Simulation summary

Formula; Symmetry; System; Functional; Volume [Å³ per atom]; expt.
H6NaRuY; No. 216; -; r2SCAN+SOC; 9.5; -
IrNaSe2; No. 166; -; r2SCAN+SOC; 20.5; -
ordered Al0.5Ga0.5S; No. 8; -; HSE06+D3(BJ); 21.0; -
BiFTe; No. 186; under biaxial strain of +2% in the (0001) plane; r²SCAN; 28.3; -
calcium selenogallate; No. 97; -; GGA-PBEsol; 24.3; CaGa2Se4 (Fddd): volume = 25.00 Å³/atom (diffraction)
NbV2; No. 141; -; GGA-PBEsol; 14.7; -
LiPSr; No. 187; under biaxial strain of -1.2% in the (11-20) plane; AM05; 21.8; -
AgRuW2; No. 65; -; HSE; 15.2; -
Cs2GeS3; No. 12; -; GGA-PBEsol; 33.3; -
ordered Sn0.125Si0.875; No. 121; under biaxial strain of -1% in the (001) plane; GFN1-xTB (tight binding); 22.7; -
Be2Cd3SSe4; No. 160; -; HISS; 23.0; -
arsenic trifluoride; No. 33; under 3 GPa pressure; r2SCAN+D3(BJ); 13.5; -
Ag2CdSiSSe3; Cm; -; DFT-LDA; 23.5; -
zinc-blende indium nitride; -; -; LAK; 16.3; InN (P63mc): volume = 15.39 Å³/atom (diffraction)
ordered Mg0.4Zn0.6Se0.8Te0.2; No. 160; ε_[1-100] = -3.6%, uniaxial; r2SCAN+D3(BJ); 24.6; -
BaMg2N2; No. 164; under 6 GPa pressure; MS-B86bl; 15.1; -